Computed values

When orthorhombic ordered SbP0.5As1.5Ga (Pmm2) is calculated with LDA (remark: without LO-TO splitting), the highest Γ-point phonon frequency is 316 cm-1.

We ran r²SCAN on hexagonal CrP2 (P6_3/mmc) and found that its ρ is 4.373 g/cc, its mean nearest-neighbour (NN) spacing is 2.205 Å, its lattice parameter along the a axis is 3.212 Å, its cell parameter along the c axis is 9.683 Å and its avg. 1NN shell distance (P site) is 2.165 Å.

When hexagonal NaYO2 (P6_3/mmc) (+2% uniaxial strain along [11-20]) is calculated with HSE, the theoretical electronic band gap is 5.4 eV.

When orthorhombic InSbSe3 (Cmc2_1) is calculated with HSE06+D3(BJ), the theoretical E_g^dir is 1.401 eV. In experiments on InSbSe3 (Pnma), the band gap is 0.92 eV (optical measurement).

When monoclinic WO3 (P2_1/c) (+3.6% shear strain between [001] and [010]) is calculated with GGA-PBEsol (remark: without LO-TO splitting), the highest Γ-point phonon frequency is 1057 cm-1.

We ran r²SCAN on monoclinic NaO3 (P2_1) (at 20 GPa) (remark: doubtful: the cell's symmetry or starting geometry may have kept it from a lower structure) and found that its lowest Γ-point phonon frequency excluding acoustic modes (imaginary reported as negative) is 92.50 cm-1.

When In2ScAsS3 (Cm) is calculated with evGW@r2SCAN, the theoretical electronic band gap is 2.3 eV.

When rhombohedral AlCl3 (R-3) is calculated with r2SCAN+D3(BJ), the atomic volume is 22 A^3/atom. In the lab, AlCl3 (C2/m) shows a volume of 22.09 Å³/atom (diffraction).